## intermetallic Th$_2$Tl (space group #140)
GGA-PBEsol results
volume: 30 Å³ per atom

## TiFePt3Ni3 (space group P-4m2)
GGA-PBE results
density of states within about 0.2 eV of the Fermi level: 0.530 states/eV per atom
spin polarisation near the Fermi level: -67.06 %
largest spin moment on one atom: 3.232 μB

## hafnium manganese silicide Hf$_6$Mn$_{16}$Si$_7$ (space group #225)
GGA-PBE results
net magnetic moment: 0.7 μB per atom

## CuFe$_3$O$_2$F$_6$ (space group #14)
PBE+U results
formation energy: -2.1 eV per atom

## WSTe, 2D slab
HSE results
remark: doubtful
electron affinity: 2.9 eV

## Si$_2$CGe (space group #122), (100)-plane biaxial strain: +1.5%, cell clamped out of plane
GGA-PBEsol results
remark: without LO-TO splitting
highest zone-center phonon frequency: 674 cm⁻¹

## tantalum phosphide (space group #187)
PET-OMat-S (machine-learned potential) results
lowest optical phonon at the zone centre (negative if imaginary): 338.6 cm⁻¹

## zinc-blende iron mononitride, uniaxially strained by -0.8% along [110]
GGA-PBE results
volume: 9 Å³ per atom
lab value: unstrained FeN (F-43m): volume 9.99 Å³/atom (diffraction)

## Ta3VO10 (space group Pm), at 3 GPa
WC results
calculated band gap: 1.2 eV

## TaWMo2 (space group P2/m), +1% biaxial strain in the (001) plane
GGA-PBE results
density of states within about 0.2 eV of the Fermi level: 0.425 states/eV per atom
mean Fermi velocity: 7.270 10⁵ m/s
energy relative to the unstrained cell: 3.967 meV/atom
mean in-plane stress, positive in tension: 4.018 GPa

## CdHgSeTe (space group #25), (001) biaxial strain, ε = -2%
GGA-PBE results
lattice constant a: 4.457 Å
lattice constant b: 4.464 Å
lattice constant c: 6.579 Å
density: 6.591 g/cm³
mean distance to the nearest neighbour: 2.736 Å
shortest distance from Te to its first shell of neighbours: 2.827 Å

## sodium bismuth selenide NaBiSe$_2$ (space group #160)
GGA-PBE results
mean electron effective mass: 0.50 electron masses

## B2PAs (space group P-4m2)
r²SCAN results
calculated smallest direct gap: 1.511 eV

## barium tin oxide BaSnO$_2$ (space group #99)
rVV10 results
formation energy: -2.1 eV per atom

## Fe$_6$GeAs (space group #166), lattice parameters set to Ru$_6$GeAs values
GGA-PBEsol results
net magnetic moment: 1.8 μB per atom

## intermetallic Co$_7$Cu$_3$ (space group #38), uniaxially strained by -2% along [010]
GGA-PBEsol results
density of states within about 0.2 eV of the Fermi level: 0.799 states/eV per atom
spin polarisation near the Fermi level: -58.33 %
largest spin moment on one atom: 1.646 μB
energy relative to the unstrained cell: 4.279 meV/atom
uniaxial stress, positive in tension: -6.581 GPa

## SnGe (space group P63mc)
r²SCAN results
volume: 29 Å³ per atom

## magnesium sulfide MgS$_3$ (space group #113)
GGA-PBEsol results
formation energy: -0.5 eV per atom

## CdMg3S2Se2 (space group P3m1), at 8 GPa
GGA-PBE results
lattice constant a: 4.006 Å
lattice constant c: 13.02 Å
density: 3.739 g/cm³
mean distance to the nearest neighbour: 2.429 Å

## Ga$_2$S$_2$Se (space group #44), (100) biaxial strain, ε = -1.2%
PET-MAD-S 1.6 (machine-learned potential) results
remark: without LO-TO splitting
highest zone-center phonon frequency: 338 cm⁻¹

## Al$_6$N$_5$P (space group #8)
SevenNet-0 (machine-learned potential) results
remark: without LO-TO splitting
highest zone-center phonon frequency: 703 cm⁻¹

## magnesium zinc oxide MgZnO$_2$ (space group #160), (0001) biaxial strain, ε = +1.6%
HSE06@PBE results
calculated smallest direct gap: 3.279 eV
lab value: MgZnO2 (alloy, P63mc): band gap 4.5 eV (film)

## FeAl2O4 (space group Fd-3m), +2.25% biaxial strain in the (001) plane
GGA-PBEsol results
largest spin moment on one atom: 3.465 μB
mean in-plane stress, positive in tension: 4.974 GPa

## WMoS$_2$Se$_2$ (space group #156), (0001) biaxial strain, ε = +4.5%
GFN1-xTB (tight binding) results
remark: without LO-TO splitting
highest zone-center phonon frequency: 392 cm⁻¹